TiS3 (P21/m), Cu_Ti center, substitution level 1/8 by HISS (remark: doubtful) => computed largest spacing between adjacent energy levels near the Fermi level 0.390 eV, net spin magnetization integrated over the cell 1 μ_B [measured: undoped TiS3 (P21/m): band gap 1.07 eV (optical absorption)]
Ba2MnTe3 (Pnma), S_Te center (site 3 of 3), substitution level 1/24 by DD-RSH-CAM (remark: not the ground state) => computed largest spacing between adjacent energy levels near the Fermi level 2.110 eV, computed E_gap (HOMO-LUMO) 2.110 eV, net spin magnetization integrated over the cell 40 μ_B, highest spin moment of any atom 4.713 μ_B
BaAg2SnS3Se (P1), Mn substituting for Ag (site 2 of 2), 1 in 8 by HSE06 => computed largest spacing between adjacent energy levels near the Fermi level 0.499 eV, computed E_gap (HOMO-LUMO) 0.377 eV, net spin magnetization integrated over the cell 4.002 μ_B, highest spin moment of any atom 4.404 μ_B
post-perovskite MgGeO3 (Cmcm), Co substituting for Ge, 1 in 6 by DD-r2SCANH => computed largest spacing between adjacent energy levels near the Fermi level 4.149 eV, computed E_gap (HOMO-LUMO) 4.149 eV, net spin magnetization integrated over the cell 1 μ_B, highest spin moment of any atom 1.109 μ_B [measured: undoped MgGeO3 (Pbca): optical gap 5.68 eV (polycrystal, 295 K, diffuse reflectance)]
Ba2AuInO4 (P4/mmm), In_Au (q = 0) center, supercell of 32 atoms by HSE06 (remark: doubtful) => computed largest spacing between adjacent energy levels near the Fermi level 0.763 eV
Cd2Zn5S7 (Cm) by HSE06 => computed largest spacing between adjacent energy levels near the Fermi level 2.800 eV, computed E_gap (HOMO-LUMO) 2.800 eV
CaH2PbO2Br2 (Cm), Te_Br center (site 2 of 2), substitution level 1/8 by DD-PBE0 => computed largest spacing between adjacent energy levels near the Fermi level 2.260 eV, computed E_gap (HOMO-LUMO) 0.413 eV, net spin magnetization integrated over the cell 1 μ_B, highest spin moment of any atom 0.546 μ_B
Ba2Mg2Sb3 (P-1), H_i (q = 0) center, supercell of 28 atoms by r²SCAN => computed largest spacing between adjacent energy levels near the Fermi level 0.214 eV, computed E_gap (HOMO-LUMO) 0.214 eV
KCdN3O6 (R3), Sr substituting for K, 1 in 4 by vdW-DF2 => computed largest spacing between adjacent energy levels near the Fermi level 1.953 eV, computed E_gap (HOMO-LUMO) 0.000 eV
LiLa2FeO6 (R-3), S_O center, 16.7% S-doped by B1WC (remark: not the ground state) => computed largest spacing between adjacent energy levels near the Fermi level 1.399 eV, computed E_gap (HOMO-LUMO) 1.399 eV, net spin magnetization integrated over the cell 3 μ_B, highest spin moment of any atom 2.816 μ_B
Ge2Sb4Se3Te5 (Cm) by HSE06 => computed largest spacing between adjacent energy levels near the Fermi level 0.325 eV, computed E_gap (HOMO-LUMO) 0.325 eV
Ni2SiO4 (Fd-3m), P substituting for Si, 1 in 8 by PBEsol => computed largest spacing between adjacent energy levels near the Fermi level 0.613 eV, computed E_gap (HOMO-LUMO) 0.000 eV
RbCuO (I4/mmm), Ba_Rb center, substitution level 1/12 by HSE06 => computed largest spacing between adjacent energy levels near the Fermi level 2.551 eV, computed E_gap (HOMO-LUMO) 0.000 eV
Cd3Hg3S2Te4 (Pm) by HSE06 => computed largest spacing between adjacent energy levels near the Fermi level 0.321 eV, computed E_gap (HOMO-LUMO) 0.321 eV
Cu2CdSiS4 (Pmn21) by M05 => computed largest spacing between adjacent energy levels near the Fermi level 3.296 eV, computed E_gap (HOMO-LUMO) 3.296 eV [measured: optical gap 2.52 eV (at an unstated temperature, by diffuse reflectance spectroscopy)]
Cd3ZnTe4 (Pmc21) by HSE06 => computed largest spacing between adjacent energy levels near the Fermi level 1.655 eV, computed E_gap (HOMO-LUMO) 1.655 eV